Computed values

With hybrid DFT (HSE06), we obtain for MgHgSeTe (R3m, no. 160) a theoretical electronic band gap of 0.9 eV.
Calculations on rock-salt SrTe with hybrid DFT (HSE06) yield a theoretical electronic band gap of 2.4 eV. When SrTe (Fm-3m) is measured, the smallest direct gap is 3.6 eV (optical spectroscopy).
With MACE-MPA-0 (machine-learned potential), we obtain for SnAl2GeO6 (R3) (+2.4% biaxial strain in the (0001) plane, other dimensions held) an E(ε) − E(0) of 16.14 meV atom⁻¹ and a mean in-plane normal stress in the tension-positive convention of 9.573 GPa.
With GLLB-SC, we obtain for BaSrTi2O6 (Cm, no. 8) (biaxially strained by +1% in the (001) plane) a theoretical lowest direct bandgap of 4.446 eV. Measurements on BaSrTi2O6 (alloy, Pm-3m) find a smallest direct gap of 3.96 eV (film, optical transmittance).
With DFT-PBE, we obtain for Zn2Cd2SeTe3 (R3m, no. 160) an atomic volume of 31 Å³ per atom.
With PET-OMAD-S (machine-learned potential), we obtain for rock-salt NbC an atomic volume of 11 Å³ per atom. As measured, it has a volume of 11.16 Å³/atom (diffraction).
Calculations on Ca4FeTaO8 (Cmmm, no. 65) with SevenNet-l3i5 (machine-learned potential) yield a min. optical phonon freq. at Γ (imag. as negative) of -167.8 1/cm.
Calculations on dhcp Fe (P63/mmc, no. 194) with SCAN (remark: doubtful) yield a density of states within about 0.2 eV of the Fermi energy of 1.608 states/eV per atom and an avg. Fermi velocity v_F of 2.674 10⁵ m/s.
Calculations on Ba2TiSnO6 (Pmm2, no. 25) (3 GPa) with PET-MAD-S 1.6+D3(BJ) (machine-learned potential) yield an atomic volume of 13 Å³ per atom.
With WC, we obtain for Mn2FeNi (P4/mmm) (-2.25% uniaxial strain along [110]) a net spin moment of 1.9 μB/atom.
With HSEsol, we obtain for Ba2ZrTiO6 (Fm-3m, no. 225) a theoretical lowest direct bandgap of 3.793 eV.
Calculations on GeHfO4 (Cmmm) with DFT-PBE yield a d_max from Hf to its first coordination shell of 2.122 Å.